Calculated properties

Q: What does DFT-PBE give for Zn2HfGeO6 (R3, rhombohedral)?
A: The formation energy from the elements is -2.02 eV/atom.

Task: estimate the SevenNet-0 (machine-learned potential) result for Sc2Ge2S5 (P-3m1, trigonal) (remark: doubtful: it includes the strain energy of another functional's geometry).
Answer: formation energy from the elements -1.07 eV/atom

Q: What does PBE+SOC give for NaIF2 (R-3m, rhombohedral)?
A: The formation energy from the elements is -1.79 eV/atom.

Task: estimate the SevenNet-l3i5 (machine-learned potential) result for NaMgNdHg (F-43m, cubic) (remark: not the ground state).
Answer: formation energy from the elements -0.14 eV/atom

Task: estimate the PET-OMat-S (machine-learned potential) result for ScBN2 (P-6m2, hexagonal).
Answer: formation energy from the elements -0.15 eV/atom

Q: What does DFT-PBEsol give for PbCdSe2 (R-3m)?
A: The formation energy from the elements is -0.50 eV/atom.

Q: What does DFT (LDA) give for In8Se3S (P3m1, trigonal) (remark: doubtful: it includes the strain energy of another functional's geometry)?
A: The formation energy from the elements is -0.35 eV/atom.

Task: estimate the DFT-r2SCAN result for Na4CaCS (P-6m2, hexagonal) (remark: doubtful: it includes the strain energy of another functional's geometry).
Answer: formation energy from the elements -0.09 eV/atom

Task: estimate the DFT-PBEsol result for WC-type tantalum monoarsenide.
Answer: formation energy from the elements -0.60 eV/atom

Task: estimate the PET-OMat-S (machine-learned potential) result for CoIr3Sn4 (R3, rhombohedral).
Answer: formation energy from the elements -0.04 eV/atom

Q: What does PBE+U give for CaNiSnO4 (Pnma, orthorhombic)?
A: The formation energy from the elements is -2.20 eV/atom.

Q: What does DFT (LDA) give for double perovskite Ba2LiReO6 (remark: doubtful: it includes the strain energy of another functional's geometry)?
A: The formation energy from the elements is -2.70 eV/atom.

Q: What does DFT (LDA) give for RuPdNi2Si4 (Pm, monoclinic)?
A: The formation energy from the elements is -0.63 eV/atom.

Q: What does DFT-r2SCAN give for ZrNbSi2 (Pmc21, orthorhombic)?
A: The formation energy from the elements is -0.78 eV/atom.

Q: What does DFT-PBEsol give for Ni2Ga (Cmmm, orthorhombic)?
A: The formation energy from the elements is -0.16 eV/atom.

Task: estimate the r2SCAN+D3(BJ) result for dimercury diiodide (Fm-3m, cubic).
Answer: formation energy from the elements -0.27 eV/atom
When Hg2I2 (I4/mmm) is measured, the formation enthalpy is -121.34 kJ/mol (298 K).

Task: estimate the DFT-PBEsol result for LuTi2S4I (P4/mmm, tetragonal).
Answer: formation energy from the elements -1.32 eV/atom

Task: estimate the LAK result for HfMoTi2O8 (Cmmm, orthorhombic) (remark: doubtful: it includes the strain energy of another functional's geometry).
Answer: formation energy from the elements -3.20 eV/atom

Q: What does PET-MAD-S 1.6 (machine-learned potential) give for K2MgF4 (I4/mmm, tetragonal)?
A: The formation energy from the elements is -3.43 eV/atom.

Q: What does DFT-PBEsol give for Mg2Zn3O5 (I-4m2, tetragonal)?
A: The formation energy from the elements is -1.96 eV/atom.

Task: estimate the DFT-PBE result for Ag2B3 (P63/mmc, hexagonal).
Answer: formation energy from the elements 0.80 eV/atom

Q: What does DFT-PBEsol give for PtCoSi4 (R-3m, rhombohedral)?
A: The formation energy from the elements is -0.56 eV/atom.

Task: estimate the PET-MAD-S 1.6+D3(BJ) (machine-learned potential) result for Ga3AlB2N6 (Cm, monoclinic).
Answer: formation energy from the elements -0.50 eV/atom

Q: What does PBE+D3(BJ) give for NbReS3Se (P3m1, trigonal)?
A: The formation energy from the elements is -0.72 eV/atom.

Task: estimate the SCAN result for yttrium orthotantalate (P-4m2, tetragonal) (remark: doubtful: it includes the strain energy of another functional's geometry).
Answer: formation energy from the elements -3.37 eV/atom
In experiments on YTaO4 (M' monoclinic, P2/c), the formation enthalpy is -2067 kJ/mol (powder, 298 K, oxide melt solution calorimetry with literature oxide enthalpies).

Q: What does DFT-PBE give for SnGeSi10 (Cm, monoclinic) (remark: doubtful: it includes the strain energy of another functional's geometry)?
A: The formation energy from the elements is 0.06 eV/atom.

Task: estimate the DFT (LDA) result for SnSiO4 (I41md).
Answer: formation energy from the elements -2.48 eV/atom

Task: estimate the DFT-PBE result for Sn2C3Si3 (R3m, rhombohedral).
Answer: formation energy from the elements 0.39 eV/atom

Q: What does DFT (LDA) give for Hg4Cr2As3I3 (Pm, monoclinic) (remark: doubtful: it includes the strain energy of another functional's geometry)?
A: The formation energy from the elements is -0.01 eV/atom.

Q: What does DFT-r2SCAN give for Cs2YTa2O8 (P4/mmm, tetragonal) (remark: doubtful: it includes the strain energy of another functional's geometry)?
A: The formation energy from the elements is -2.73 eV/atom.

Q: What does DFT-r2SCAN give for Co2GeSi (Pmn21, orthorhombic) (remark: doubtful: it includes the strain energy of another functional's geometry)?
A: The formation energy from the elements is -0.24 eV/atom.

Q: What does vdW-DF-cx give for SrVP2 (Cmce, orthorhombic)?
A: The formation energy from the elements is -0.75 eV/atom.